{"compound": "monoclinic GeSSe", "space_group": "No. 14", "method": "r²SCAN+D3(BJ)", "calculated minimum direct band gap [eV]": 2.292}
{"compound": "tetragonal Ag2HgI4 (silver tetraiodomercurate)", "space_group": "No. 121", "system": "(101) slab, d_slab = 22.6 Å", "method": "DFT-HSE06", "calculated minimum direct band gap [eV]": 2.498, "measured": "Ag2HgI4 (I-4): band gap = 2.45 eV (nanostructure, diffuse reflectance)"}
{"compound": "monoclinic YMoN3", "space_group": "No. 11", "method": "HISS", "calculated minimum direct band gap [eV]": 2.858}
{"compound": "orthorhombic Ca2PN3(001)", "space_group": "No. 64", "system": "d_slab = 11.2 Å", "method": "DFT (LDA)", "calculated minimum direct band gap [eV]": 2.493}
{"compound": "Cs2AgBiCl6", "space_group": "I4/m", "method": "SG4", "calculated minimum direct band gap [eV]": 2.705}
{"compound": "orthorhombic BaCaSi", "space_group": "No. 62", "method": "r²SCAN+D3(BJ)-ATM", "calculated minimum direct band gap [eV]": 0.415}
{"compound": "monoclinic BiSBr (bismuth sulfobromide)", "space_group": "No. 11", "method": "HSE06+D3", "calculated minimum direct band gap [eV]": 2.617, "measured": "BiSBr (Pnma): smallest direct gap = 2.03 eV (film, photothermal deflection spectroscopy)"}
{"compound": "orthorhombic In5PAsSb3(010)", "space_group": "No. 44", "system": "d_slab = 8.9 Å", "method": "DFT-HSE06", "calculated minimum direct band gap [eV]": 1.141}
{"compound": "hexagonal Sc2CS(11-20)", "space_group": "No. 194", "system": "d_slab = 8.5 Å", "method": "DFT-r2SCAN", "calculated minimum direct band gap [eV]": 0.586}
{"compound": "rhombohedral Ba2AuO2I(11-20)", "space_group": "No. 166", "system": "d_slab = 10.8 Å", "method": "DFT-r2SCAN", "calculated minimum direct band gap [eV]": 2.201}
{"compound": "rhombohedral GeSbTe3", "space_group": "No. 148", "method": "HISS", "calculated minimum direct band gap [eV]": 0.799}
{"compound": "triclinic MgGeF4", "space_group": "No. 1", "system": "2D sheet, number of layers: 1", "method": "HSEsol", "calculated minimum direct band gap [eV]": 6.742}